GFN1-xTB (tight binding) run on Ge1 Si4 Sn1 (#119) finished: bulk modulus K = 79 GPa
r2SCAN run on Al1 Co2 Nb1 (#123) finished: bulk modulus K = 209 GPa
PET-OMAD-S (machine-learned potential) run on wurtzite ZnO (P63mc) finished: bulk modulus K = 143 GPa [experimental value: bulk modulus 143 GPa (hexagonal, polycrystal, 293 K)]
LDA run on cubic BAs (#216) finished: bulk modulus K = 147 GPa [experimental value: bulk modulus 148 GPa (cubic)]
PBEsol run on alpha-KHF2 (I4/mcm) finished: bulk modulus K = 29 GPa [experimental value: bulk modulus 25.1 GPa (powder)]
PBEsol run on K2ClF (P4/mmm) finished: bulk modulus K = 23 GPa
PBEsol run on C1 Hf1 Ti1 (#160) finished: bulk modulus K = 143 GPa
PBEsol run on Ba4 S1 Se3 (#221) finished: bulk modulus K = 42 GPa
PET-OMAD-S (machine-learned potential) run on Ag3 Cu1 I4 (#215) finished: bulk modulus K = 36 GPa
PET-OMAD-S (machine-learned potential) run on PbFCl-type BaFI finished: bulk modulus K = 29 GPa [experimental value: bulk modulus 47 GPa]
PBE run on B1 SrO finished: bulk modulus K = 85 GPa [experimental value: bulk modulus 89.28 GPa (298 K, isothermal)]
PET-OMAD-S (machine-learned potential) run on Sr4Te3S (Pm-3m) finished: bulk modulus K = 42 GPa